DFT results

| formula | space group | system | functional | remark | result | expt. |
|---|---|---|---|---|---|---|
| In$_8$Te$_2$Se$_3$S$_3$ | Cm | - | PBEsol+D3(BJ) | doubtful: it includes the strain energy of another functional's geometry | formation energy -0.41 eV per atom | - |
| Pb2Cd3S4Se | Imm2 | -0.75% biaxial strain in the (001) plane | DFT (PBEsol) | - | a-axis lattice constant 4.210 Å; lattice parameter b 4.264 Å; length of lattice vector c 32.20 Å; ρ 5.509 g/cm³; average nearest-neighbor distance 2.629 Å; distance from lead to the closest atom in its first coordination shell 2.807 Å | - |
| Co2Ag3Cu | P2/m | at 4.5 GPa | DFT (PBEsol) | - | net magnetic moment μ 0.55 μ_B/atom | - |
| Pt7NiGeSi7 | Pm | +1.2% uniaxial strain along [010] | PET-OMat-S (machine-learned potential) | - | volume 15.2 Å^3/atom | - |
| Sn$_2$Pb$_3$Si$_3$ | R3m | - | DFT (PBE) | - | volume 32.4 Å^3/atom | - |
| Na$_2$LiScCl$_6$ | Fm$\bar{3}$m | - | hybrid DFT (HSE06) | - | calculated smallest valence-to-conduction band gap at the same k-point 5.282 eV | - |
| WC-type MoN | P$\bar{6}$m2 | uniaxial strain ∥ [1$\bar{1}$00]: -1% | PET-MAD-S 1.6 (machine-learned potential) | - | wavenumber of the lowest-lying optical phonon at the Brillouin zone centre (negative if imaginary) 302.2 cm-1 | - |
| InSe | P63/mmc | - | PBEsol+D3(BJ) | - | density of states at the Fermi energy 0.297 states/eV per atom; ⟨v$_F$⟩ 8.146 10⁵ m/s | - |
| LiCrO2 | C2/m | - | DFT (r2SCAN) | - | max. atomic spin moment m$_s$ 2.798 μB | LiCrO2 (R-3m): ordered moment = 2.68 μB (for Cr, neutron diffraction) |
| Mn$_2$As | P$\bar{6}$2m | lattice parameters set to Mn$_2$P values | DFT (PBE) | - | net magnetic moment μ 1.17 μ_B/atom | - |
| Ga2Al2P3As | Pm | +3.6% uniaxial strain along [100] | PET-MAD-S 1.6 (machine-learned potential) | - | volume 21.4 Å^3/atom | - |
| TiSiO$_4$ | P$\bar{6}$m2 | - | DFT (LDA) | - | ρ 1.931 g/cm³; average nearest-neighbor distance 1.652 Å; a-axis lattice constant 5.552 Å; length of lattice vector c 9.015 Å; mean bond length between the Ti site and its 4 nearest neighbours 1.784 Å | - |